{"formula": "Bi2Ta3Te5", "sg": "I-43m", "xc": "r2SCAN+rVV10", "average volume per atom [A^3/atom]": 25}
{"formula": "W2TeSe3", "sg": "P3m1", "xc": "r2SCAN+rVV10", "theoretical E_gap [eV]": 1.0}
{"formula": "NaCdBS3", "sg": "Cc", "case": "(010) facet", "xc": "DFT (r2SCAN)", "surface energy [J/m2]": 0.5}
{"formula": "SrLaMnNbO6", "sg": "Pc", "case": "(11-3) facet", "xc": "r2SCAN+U", "surface energy [J/m2]": 1.2}
{"formula": "Cs2Cd5SnSe8", "sg": "C2/c", "xc": "DFT (r2SCAN)", "average volume per atom [A^3/atom]": 33}
{"formula": "KLaTe2", "sg": "R-3m", "xc": "r2SCAN+rVV10", "ρ [g cm⁻³]": 4.69, "cohesive energy Ec [eV/atom]": 4.28}
{"formula": "2H-BaNiO3", "sg": "P63/mmc", "case": "(10-10) facet, no spin", "xc": "r2SCAN+U+rVV10", "surface energy [J/m2]": 0.9}
{"formula": "Mg2CdSb2", "sg": "P42/nmc", "xc": "hybrid DFT (HSE06)", "theoretical E_gap [eV]": 1.4}
{"formula": "Ga4OSe4", "sg": "Amm2", "xc": "DFT (r2SCAN)", "magnetic moment [Bohr magnetons per atom]": 0.0}
{"formula": "KCuThS3", "sg": "Cmcm", "xc": "r2SCAN+rVV10", "modulus of elasticity in shear [GPa]": 20, "E-modulus [GPa]": 51}
{"formula": "Ca2Al3Zr14N19", "sg": "P3m1", "xc": "DFT (r2SCAN)", "reflectance difference between polarizations at 800 nm [points]": 2}
{"formula": "SrO2", "sg": "Immm", "xc": "r2SCAN, of the electrons alone, at long wavelengths", "double refraction": 0.132, "real part of the refractive index": 1.724}
{"formula": "BeSiN2", "sg": "Pmc21", "xc": "an optimally tuned hybrid (PBE-based)", "theoretical direct–fundamental bandgap difference (optimally tuned hybrid functional) [eV]": 0.61, "tuned percentage of short-range HF exchange [%]": 29.6, "⟨r²⟩ − ⟨r⟩² of the Wannier function used for tuning [Å²]": 1.22}
{"formula": "VMn2Fe", "sg": "Fm-3m", "xc": "OFR2", "average volume per atom [A^3/atom]": 11}
{"formula": "Cs2Co2PtTe6", "sg": "P21/c", "xc": "DFT-PBEsol", "magnetic moment [Bohr magnetons per atom]": 0.0}
{"formula": "MgIr2O4", "sg": "Fd-3m", "case": "(331) facet", "xc": "DFT (r2SCAN)", "E_vac − EF [eV]": 4.7}
{"formula": "Ag4CdSi2Te7", "sg": "C2", "case": "temperature: 300", "xc": "Boltzmann equation in r2SCAN", "lattice thermal conductivity (κxx + κyy + κzz)/3 at 300 K (r2SCAN, BTE) [W m-1 K-1]": 0.63, "smallest eigenvalue of the κL tensor at 300 K (r2SCAN-BTE) [W m-1 K-1]": 0.60, "ratio of maximum to minimum directional lattice thermal conductivity at 300 K from the Boltzmann transport equation with the r2SCAN functional": 1.11, "mean relative phonon linewidth at 300 K (BTE, r2SCAN) [%]": 5.81, "off-diagonal fraction κOD/κL at 300 K (BTE, r2SCAN) [%]": 18.69}
{"formula": "Cs2Si2Te5", "sg": "P213", "xc": "hybrid DFT (HSE06)", "theoretical Eg^dir [eV]": 2.20}
{"formula": "Rb4SnO4", "sg": "P212121", "case": "(001) surface", "xc": "DFT (r2SCAN)", "surface energy [J/m2]": 0.3}
{"formula": "Sb4Te3Se3", "sg": "R3m", "xc": "HSE06+D3", "magnetic moment [Bohr magnetons per atom]": 0.0}
{"formula": "FeSi-type RuSi", "sg": "P213", "xc": "hybrid DFT (HSE06)", "theoretical E_gap [eV]": 0.7, "experimental value": "band gap 0.31 eV (activated resistivity)"}
{"formula": "LuMgHgAuS4", "sg": "P2/m", "xc": "HSEsol", "static dielectric constant": 9}
{"formula": "BaLaN4", "sg": "C2", "xc": "Meep, on r2SCAN", "WGP ER (λ = 193 nm) [dB]": 6.3, "TM transmittance of the wire-grid polarizer at 193 nm [%]": 36}
{"formula": "KBa7Fe2Ti3Nb3O24", "sg": "R3m", "xc": "r2SCAN+U", "site magnetic moment (max.) [μ_B]": 4.02, "E(lowest non-FM order) − E(FM) [meV per magnetic atom]": -14}